DFT results

Compound, Space group, Case, measured, Method, Result
1T-tin disulfide, -, -1.6% (0001) biaxial strain, "unstrained SnS2 (CdI2 type, P-3m1): a = 3.65, c = 5.89 Å; unstrained SnS2 (berndtite, P-3m1): density 4.5 g/cm³ (synthetic)", PBE+D3(BJ), lattice parameter a 3.609 Å; c-axis lattice parameter 5.877 Å; ρ 4.581 g/cm3; mean NN distance 2.566 Å; minimum distance from S to its nearest neighbors 2.566 Å; distance from S to its farthest first-shell neighbor 2.566 Å
Pb6ZnSe7 (lead zinc selenide), R-3m, +3.6% strain applied along the [0001] axis, -, DFT (PBEsol), lattice parameter a 4.169 Å; c-axis lattice parameter 75.41 Å; ρ 8.171 g/cm3; mean NN distance 2.981 Å; minimum distance from Zn to its nearest neighbors 2.759 Å; distance from Zn to its farthest first-shell neighbor 2.759 Å
Sc-Cd compound ScCd4, I4/m, -, -, DFT (PBEsol), lattice parameter a 6.744 Å; c-axis lattice parameter 4.564 Å; ρ 7.913 g/cm3; mean NN distance 2.958 Å
BiIn3O6 (bismuth indium oxide), R3, -, -, DFT (PBEsol), lattice parameter a 5.653 Å; c-axis lattice parameter 14.73 Å; ρ 7.934 g/cm3; mean NN distance 2.161 Å; minimum distance from O to its nearest neighbors 2.124 Å; distance from O to its farthest first-shell neighbor 2.433 Å
Fe-Co-Ni compound FeCo2Ni, P4/mmm, -, -, DFT (PBEsol), lattice parameter a 2.445 Å; c-axis lattice parameter 7.077 Å; ρ 9.124 g/cm3; mean NN distance 2.445 Å; minimum distance from Fe to its nearest neighbors 2.445 Å; distance from Fe to its farthest first-shell neighbor 2.493 Å
PdNiSi2 (palladium nickel silicide), Pmn21, +3% strain applied along the [001] axis, -, DFT-LDA, lattice parameter a 3.303 Å; lattice parameter b 5.344 Å; c-axis lattice parameter 5.957 Å; ρ 6.989 g/cm3; mean NN distance 2.328 Å; minimum distance from Si to its nearest neighbors 2.324 Å
BiSbTe3, -, sheet, -, DFT (PBEsol), lattice parameter a 4.290 Å; mean NN distance 3.039 Å; vertical height h between the lowest and highest atoms 7.432 Å
pre-perovskite PbTiO3, I4/m, +2% biaxial strain in the (001) plane, "unstrained PbTiO3 (tetragonal, P4mm): density 7.94 g/cm³ (calculated from crystal structure); unstrained PbTiO3 (I4/m): a = 12.385, c = 3.82 Å (293 K, diffraction)", DFT (PBEsol), lattice parameter a 12.64 Å; c-axis lattice parameter 3.735 Å; ρ 6.750 g/cm3; mean NN distance 1.917 Å; minimum distance from Ti to its nearest neighbors 1.773 Å; distance from Ti to its farthest first-shell neighbor 1.937 Å
Be2MgZn2O5, Cm, +1.5% biaxial strain in the (001) plane, -, DFT (PBEsol), lattice parameter a 16.30 Å; lattice parameter b 3.029 Å; c-axis lattice parameter 4.046 Å; ρ 4.350 g/cm3; mean NN distance 1.767 Å; minimum distance from Zn to its nearest neighbors 1.950 Å
AlInGaScO6, Cm, -, -, DFT (PBEsol), lattice parameter a 12.81 Å; lattice parameter b 3.171 Å; c-axis lattice parameter 5.945 Å; ρ 4.953 g/cm3; mean NN distance 1.866 Å; conventional unit-cell parameter β 102.0 °
LiTaF3 (lithium tantalum fluoride), P63/mmc, -1.6% strain applied along the [1-100] axis, -, DFT (PBEsol), lattice parameter a 5.425 Å; c-axis lattice parameter 6.604 Å; ρ 4.761 g/cm3; mean NN distance 1.873 Å; minimum distance from Li to its nearest neighbors 1.809 Å; distance from Li to its farthest first-shell neighbor 1.811 Å
hcp cobalt, P63/mmc, +2% (0001) biaxial strain, "unstrained Co (P63/mmc): a = 2.507, c = 4.069 Å (293 K); unstrained Co (hcp, P63/mmc): density 8.71 g/cm³ (298 K)", DFT (PBEsol), lattice parameter a 2.504 Å; c-axis lattice parameter 3.918 Å; ρ 9.204 g/cm3; mean NN distance 2.434 Å; minimum distance from Co to its nearest neighbors 2.434 Å; distance from Co to its farthest first-shell neighbor 2.504 Å
Fe4Ta2O9, P1, -, -, PBE+U, lattice parameter a 5.299 Å; lattice parameter b 5.308 Å; c-axis lattice parameter 14.42 Å
HfWZr2Si4 (hafnium tungsten zirconium silicide), Pm, -2% strain applied along the [010] axis, -, DFT (PBEsol), lattice parameter a 5.160 Å; lattice parameter b 3.691 Å; c-axis lattice parameter 6.757 Å; ρ 8.479 g/cm3; mean NN distance 2.528 Å; minimum distance from Hf to its nearest neighbors 2.681 Å
NaLiCoO2 (sodium lithium cobalt oxide), P21/c, -, -, PBE+U, lattice parameter a 7.390 Å; lattice parameter b 5.693 Å; c-axis lattice parameter 5.507 Å; conventional unit-cell parameter β 90.70 °
Mn-Pd-Ag compound Mn2Pd3Ag3, I4mm, +0.75% strain applied along the [001] axis, -, DFT (PBE), lattice parameter a 3.986 Å; c-axis lattice parameter 16.22 Å; ρ 9.700 g/cm3; mean NN distance 2.770 Å; minimum distance from Mn to its nearest neighbors 2.721 Å; distance from Mn to its farthest first-shell neighbor 2.992 Å
Cu-Ni-Sn compound Cu2NiSn, Amm2, -1% (001) biaxial strain, -, DFT (PBEsol), lattice parameter a 4.210 Å; lattice parameter b 5.376 Å; c-axis lattice parameter 9.321 Å; ρ 9.588 g/cm3; mean NN distance 2.561 Å; minimum distance from Sn to its nearest neighbors 2.619 Å
Hf4TaC2N3, R-3m, +2.4% (0001) biaxial strain, -, DFT (PBEsol), lattice parameter a 3.264 Å; c-axis lattice parameter 38.25 Å; ρ 13.56 g/cm3; mean NN distance 2.263 Å; minimum distance from N to its nearest neighbors 2.261 Å; distance from N to its farthest first-shell neighbor 2.319 Å
ScGaAlN3 (scandium gallium aluminum nitride), P3m1, -, -, DFT (PBEsol), lattice parameter a 3.225 Å; c-axis lattice parameter 7.992 Å; ρ 4.237 g/cm3; mean NN distance 1.949 Å
Ga3BP3Sb, P3m1, -, -, DFT (PBEsol), lattice parameter a 3.772 Å; c-axis lattice parameter 12.75 Å; ρ 4.595 g/cm3; mean NN distance 2.298 Å
Ge5Si, Imm2, -, -, DFT (PBE), lattice parameter a 4.039 Å; lattice parameter b 12.12 Å; c-axis lattice parameter 5.712 Å; ρ 4.647 g/cm3; mean NN distance 2.453 Å
ordered In0.4Ga0.4Al0.2As, R3m, +2% (0001) biaxial strain, -, DFT (PBEsol), lattice parameter a 4.210 Å; c-axis lattice parameter 50.17 Å; ρ 4.987 g/cm3; mean NN distance 2.512 Å; minimum distance from As to its nearest neighbors 2.449 Å; distance from As to its farthest first-shell neighbor 2.637 Å
Al4AsSb3, I-42m, -2.4% biaxial strain in the (001) plane, -, DFT (PBEsol), lattice parameter a 5.902 Å; c-axis lattice parameter 12.36 Å; ρ 4.227 g/cm3; mean NN distance 2.534 Å; minimum distance from Al to its nearest neighbors 2.469 Å; distance from Al to its farthest first-shell neighbor 2.656 Å
Pt-Au-Ag-Sn compound Pt4Au3Ag2Sn3, P-3m1, under 6 GPa pressure, -, DFT (PBEsol), lattice parameter a 4.543 Å; c-axis lattice parameter 11.26 Å; ρ 16.04 g/cm3; mean NN distance 2.734 Å; minimum distance from Au to its nearest neighbors 2.730 Å; distance from Au to its farthest first-shell neighbor 3.263 Å